Calculated properties

Calculations on monoclinic ordered Ge0.5Si0.5O2 in C2 (-1.6% equibiaxial strain in (001)) with DFT (LDA) yield an atomic volume of 14.5 A^3/atom. Calculations on orthorhombic ordered Ga0.75Al0.25P in Amm2 (-1.5% equibiaxial strain in (001)) with DFT-PBEsol (remark: without LO-TO splitting) yield a highest optical phonon frequency at Γ of 443 cm^-1. With DFT-HSE06, we obtain for cubic BaHfO6SrTi in F-43m a calculated smallest direct gap of 3.997 eV. Calculations on SiO2 in R32 with HSE06@PBE yield a calculated Eg of 7.38 eV. Experiment gives SiO2 (phase not stated) a band gap of 9.0 eV (300 K). Calculations on monoclinic As2I3P5 in Cm (at 2 gigapascals) with PBE+D3(BJ) yield a lattice parameter a of 13.94 Å, a lattice constant b of 3.412 Å, a lattice constant c of 10.58 Å, a ρ_calc of 4.877 g cm⁻³, a mean nearest-neighbour (NN) spacing of 2.478 Å and a shortest P–X distance (X in the first shell) of 2.190 Å. With DFT-PBEsol, we obtain for wurtzite indium monophosphide (-2% equibiaxial strain in (0001)) a lattice parameter a of 4.060 Å, a lattice constant c of 6.879 Å, a ρ_calc of 4.932 g cm⁻³, a mean nearest-neighbour (NN) spacing of 2.512 Å, a shortest In–X distance (X in the first shell) of 2.512 Å and a distance from indium to the furthest atom in its first coordination sphere of 2.537 Å. Experimentally, InP (P63mc) has a = 4.142, c = 6.801 Å (nanostructure, X-ray diffraction). Experimentally, unstrained InP (cubic, F-43m) has a density of 4.79 g/cm³. With RPBE, we obtain for orthorhombic B2FeMn in Pmc21 a magnetic moment per atom of 0.83 μB/atom. In experiments on B2FeMn (alloy, Pnma), the saturation moment per atom is 0.6816 μB (magnetometry). Calculations on monoclinic Cr8FeMg3O16 in Cm with PBE+U yield a largest single-site spin moment (m_max) of 3.710 μ_B. With PBE0@PBE, we obtain for trigonal Al2GaP3 in P3m1 ((0001) biaxial strain, ε∥ = -2.4%, ε⊥ = 0) a calculated Eg of 2.64 eV. With SevenNet-l3i5+D3(BJ) (machine-learned potential), we obtain for MgSn3O4 in Cm (+1.2% uniaxial strain along [001]) (remark: doubtful: it relaxed to a cell whose proportions differ from the given one's by over 8%; without LO-TO splitting) a highest optical phonon frequency at Γ of 473 cm^-1. With DFT-PBEsol, we obtain for BaSrFe4Se6 in Amm2 (spins ferromagnetic) an atomic volume of 22.2 A^3/atom. With PET-OMat-S (machine-learned potential), we obtain for cubic dilithium tungstate in Fd-3m an atomic volume of 11.3 A^3/atom. When Li2WO4 (C2/c) is measured, the volume is 10.36 Å³/atom (diffraction).